Within r²SCAN, ScCa2O3F in P4/nmm, #129 is found to have an atomic volume of 13.9 Å^3/atom.
AuCd-type PtMo (+0.5% uniaxial strain along [100]) was studied in MEAM (force field), where its atomic volume equals 14.8 Å^3/atom.
HfZr3Ti3Sn in P3m1 was studied in GGA-PBEsol, where its atomic volume equals 19.8 Å^3/atom.
1T-VTe2 in P-3m1, #164 (no spin) was studied in LDA, where its atomic volume equals 22.6 Å^3/atom. When VTe2 (C2/m) is measured, the volume is 24.47 Å³/atom (diffraction).
Within HSE06, RbTe in P-62m, #189 is found to have an atomic volume of 48.5 Å^3/atom.
MoBr4 in C2/m, #12 (-0.8% uniaxial strain along [001]) was studied in r2SCAN+rVV10, where its atomic volume equals 27.1 Å^3/atom.
Within GGA-PBEsol, Al6Mn2CeLa in Fm-3m, #225 is found to have an atomic volume of 19.0 Å^3/atom.
Within LDA, AlAgMg2 in P6_3/mmc, #194 is found to have an atomic volume of 18.5 Å^3/atom.
BaMnNiP2 in I-4m2 was studied in r²SCAN, where its atomic volume equals 18.1 Å^3/atom.
Hf3B4 in Immm, #71 (at 15 GPa) was studied in HSE06, where its atomic volume equals 10.9 Å^3/atom.
In6P3AsSb2 in P3m1, #156 (+2% uniaxial strain along [0001]) was studied in PET-OMat-S (machine-learned potential), where its atomic volume equals 30.5 Å^3/atom.
Cd5SeTe4 in I-4m2 was studied in GGA-PBEsol, where its atomic volume equals 33.0 Å^3/atom.
Within r²SCAN, AmRbO2F2 in R-3m, #166 (remark: doubtful: the cells may be in different spin or electronic states, so their differences needn't come from the stated change) is found to have an atomic volume of 17.4 Å^3/atom.
CdS in P4_2/mnm, #136 was studied in r²SCAN, where its atomic volume equals 26.7 Å^3/atom. Measurements on CdS (F-43m) find a volume of 24.81 Å³/atom (diffraction).
Within PBEsol+D3(BJ), SiH2Br2 in C2/c, #15 (at 6 GPa) is found to have an atomic volume of 14.7 Å^3/atom.
Within LDA, RuSr2O4 in I4/mmm, #139 (at 15 GPa) is found to have an atomic volume of 12.1 Å^3/atom. In the lab, RuSr2O4 (I4/mmm) at ambient pressure shows a volume of 13.60 Å³/atom (diffraction).
Within GGA-PBEsol, SmLa2O4Cl in P4/mmm is found to have an atomic volume of 18.1 Å^3/atom.
Within rVV10, C22H12N2O2S in P-1, #2 (at 0.5 GPa) is found to have an atomic volume of 9.6 Å^3/atom. Experiment gives C22H12N2O2S (P-1) at ambient pressure a volume of 10.21 Å³/atom (173 K, diffraction).
Within r2SCAN+rVV10, CdSnSeTe in R3m, #160 is found to have an atomic volume of 27.0 Å^3/atom.
Mg2Ge3 in C2/m was studied in r²SCAN, where its atomic volume equals 19.3 Å^3/atom.
Sn4Si7C in Pm (+2% biaxial strain in the (010) plane) was studied in GGA-PBEsol, where its atomic volume equals 22.7 Å^3/atom.
AlPd7 in I4/mmm, #139 was studied in MACE-MPA-0 (machine-learned potential), where its atomic volume equals 15.2 Å^3/atom.
Within MACE-MPA-0 (machine-learned potential), Ti4N3O in Cmmm, #65 is found to have an atomic volume of 9.7 Å^3/atom.
Sn5Co2Y4 in C2/m, #12 was studied in GGA-PBEsol, where its atomic volume equals 22.5 Å^3/atom.